DFT results

## HfZrO2Se2 [P4mm]
an independent-particle absorption spectrum (r2SCAN, shifted to HSE06's gap) results
double refraction for 589 nm light: 0.496
n at 589 nm: 2.95
calculated absorption onset relative to the band gap: 0.37 eV

## Ba3Au2F4 (barium gold fluoride) [I4/mmm, No. 139]
r2SCAN+rVV10 results
heat of formation: -3.00 eV per atom

## Y3BiO6 (yttrium bismuth oxide) [Ia-3, No. 206]
r2SCAN results
heat of formation: -3.19 eV per atom

## L11 PdAg
r2SCAN results
magnetization M: 0.00 μB/atom

## Mo2Al3B10 [P6/mmm], pair: Al Mo
a learned potential results
ML-potential energy change for the most favourable interchange of two atoms (ML-relaxed cells, not DFT-relaxed): -0.82 eV
MLIP energy of the most stable alternative ordering relative to the crystal (smallest cells, or any cell if clearly below the crystal, relaxed with the MLIP but not DFT): -51 meV per atom

## potassium tetratitanate [C2/m, No. 12]
r2SCAN+rVV10 results
volume per atom: 13.1 Å3/atom

## CuZnSn3P5 (copper zinc tin phosphide) [P2_1, No. 4]
r2SCAN+rVV10, averaged at 300 K results
mean hole effective mass m_h*: 0.45 m0

## CsZn2AsH2 [P-3m1, No. 164]
r2SCAN+rVV10 results
volume per atom: 20.2 Å3/atom

## LiGe2As3 [Imm2, No. 44]
r2SCAN results
magnetization M: 0.00 μB/atom

## TlCuZrSe3 [Cmcm], temperature: 300
r2SCAN results
four-phonon scattering fraction for heat-carrying modes at 300 K from the Boltzmann transport equation with r2SCAN: 20 %
MFP below which phonons contribute 50% of κ_lat at 300 K (r²SCAN, BTE): 3.2 nm

## intermetallic TlInPb2 [P4/mmm, No. 123]
r2SCAN results
heat of formation: 0.01 eV per atom

## Ca2BN2I [R-3m, No. 166]
HSE06 results
calculated electronic band gap: 3.79 eV

## lithium hydrogen sulfide [Ama2, No. 40]
r2SCAN results
volume per atom: 15.7 Å3/atom
experiment: volume = 15.90 Å³/atom (diffraction)

## CeThO4 (cerium thorium oxide) [R-3m, No. 166]
HSE06 results
calculated minimum direct band gap: 3.61 eV

## TlPSe2S [Immm, No. 71]
HSE06 results
calculated minimum direct band gap: 1.86 eV

## RbMoO3F [P2]
HSE06 results
calculated electronic band gap: 4.63 eV